Ga$_2$CuAsS$_2$ (I$\bar{4}$m2) was studied in a fit to the RPA's screening (on r²SCAN's bands), where its inverse range of the screening equals 1.25 Å⁻¹.
Within DFT (r2SCAN), Ga$_2$Ag$_3$Ba (P6/mmm) is found to have a volume of 22.1 Å³ per atom.
Within HSE06 without dispersion (on r²SCAN+rVV10's structures), MnSn2Se4 (R-3m) (scheme: MBD-FI, parts: layers) is found to have an exfoliation energy in HSE06 without a dispersion term of 0.1 meV/Å².
Within DFT (r2SCAN), MoAl$_{16}$Ga$_8$In$_7$O$_{48}$ (C2) is found to have a shear modulus of 67 GPa and a Young's modulus of 170 GPa.
Within DFT (r2SCAN), m-disilver dimolybdate is found to have a net moment of 0.00 μB per atom.
SnZn$_3$Na$_2$As$_4$ (Cm) was studied in the study of doping limits (r²SCAN, against HSE06's band edges), where its n-type doping limit below the conduction-band bottom equals -0.24 eV and its p-type doping limit above the valence-band top equals -0.29 eV.
B33 PtHf(010) surface was studied in DFT (r2SCAN), where its work function equals 4.10 eV.
Hf$_4$Ba$_5$S$_{13}$ (I4/mmm) was studied in hybrid DFT (HSE06), where its computed least direct gap equals 1.77 eV.
Within hybrid DFT (HSE06), HoRbO$_2$ (R$\bar{3}$m) (remark: 4f levels left out) is found to have a computed band gap of 5.10 eV.
A neutral Ti vacancy (V$_{\mathrm{Ti}}$) in Ti$_2$YO$_5$ (Pmn2$_1$) was studied in r²SCAN+U, where its change of the net moment by a vacancy equals 4 μB.
Within vdW-DF-cx, SnHf$_8$Te$_7$Se$_{32}$ (C2/m) is found to have a net moment of 0.00 μB per atom.
AlIn$_2$AgSb$_2$Te$_2$ (P$\bar{4}$m2) was studied in r²SCAN+rVV10, where its volume equals 32.6 Å³ per atom.
A neutral Sn vacancy in LiSnTe2 (R-3m) (Sn-rich) was studied in DFT (r2SCAN), where its defect formation energy equals 1.71 eV.
ZrHf$_5$N$_4$ (C2/m) was studied in r²SCAN+rVV10, where its net moment equals 0.00 μB per atom.
InZn$_2$CuSe$_4$ (I$\bar{4}$) was studied in DFT (r2SCAN), where its computed band gap equals 0.66 eV.
Within hybrid DFT (HSE06), jadeite (NaAlSi2O6) (C2/c) is found to have a computed band gap of 7.52 eV.
Within a learned potential (on structures that it relaxed and DFT didn't), MoMgBa$_2$O$_6$ (Fm$\bar{3}$m) (ion: Cu, by: interstitial, directions: 1) is found to have a migration barrier for interstitial Cu along the easiest path, by a learned potential of 0.383 eV.
Ga$_8$IrY$_2$(113) surface (P4/mmm) was studied in DFT (r2SCAN), where its surface energy equals 1.08 J/m².
Within r²SCAN, against HSE06's band edges, a substitutional Lu dopant (Lu$_{\mathrm{Ge}}$) in diamond-cubic germanium is found to have a defect's donor level, below the conduction-band bottom of 0.59 eV, a defect's acceptor level, above the valence-band top of 0.18 eV and a defect's deepest level, from the nearer band edge of 0.18 eV.
Within DFT (r2SCAN), a neutral Ga vacancy in ScRuGa3 (Pm-3m) (Ga-rich) is found to have a defect formation energy of 1.53 eV.
Within r²SCAN, without spin-orbit coupling, over all directions, chalcopyrite cadmium silicon diarsenide is found to have a mean electron mass of 0.09 electron masses.
Within the study of a defect (r²SCAN, against HSE06's band edges), a substitutional Ag impurity at the In site (Ag$_{\mathrm{In}}$) in brownmillerite In$_2$Sr$_2$O$_5$ (Ima2) is found to have a defect's formation energy in mid-gap, under the growth that favours it of 1.22 eV.
BaCa$_{11}$O$_{12}$F$_{12}$ (P1) was studied in DFT (r2SCAN), where its density equals 3.40 g/cm³, its energy above competing phases equals 29 meV/atom and its cohesive energy equals 5.10 eV/atom.
Within DFT (r2SCAN), NbTi$_2$C$_3$(010) surface (Pnma) is found to have an adsorption energy of whole H2O in r2SCAN of -0.60 eV.
Within DFT (r2SCAN), ScTi2Rh2 (I4/mmm) is found to have a net moment of 0.00 μB per atom.
Experimentally, ZnAu (Pm-3m) has a volume of 15.48 Å³/atom (diffraction). Within DFT (r2SCAN), ZnAu (P6$_3$/mmc) is found to have a volume of 18.4 Å³ per atom.
SnHgAg$_2$TeSe$_3$ (Cm) was studied in HSE06+D3, where its computed band gap equals 0.36 eV.
ZnPd$_4$(0001) surface (R$\bar{3}$m) was studied in RPBE, where its adsorption energy of H by RPBE equals -0.47 eV, its adsorption energy of S by RPBE equals -1.546 eV and its adsorption energy of H less that of S by RPBE equals 1.08 eV.
PrPdSnH2 (P63/mmc) was studied in DFT (r2SCAN), where its density equals 7.86 g/cm³, its energy above competing phases equals 20 meV/atom and its states at Fermi level equals 0.24 per eV per atom.
As measured, ZrSi (FeB type, Pnma) has a formation enthalpy of -37 kcal/mol (298 K). CrB-type zirconium monosilicide was studied in DFT (PBEsol), where its energy of formation equals -1.03 eV per atom.
Within DFT (r2SCAN), Ni$_{15}$Fe$_2$Ca$_2$ (R$\bar{3}$m) is found to have an energy of formation of -0.07 eV per atom.
Within DFT (r2SCAN), V15MoC8 (Cm) is found to have a net moment of 0.00 μB per atom.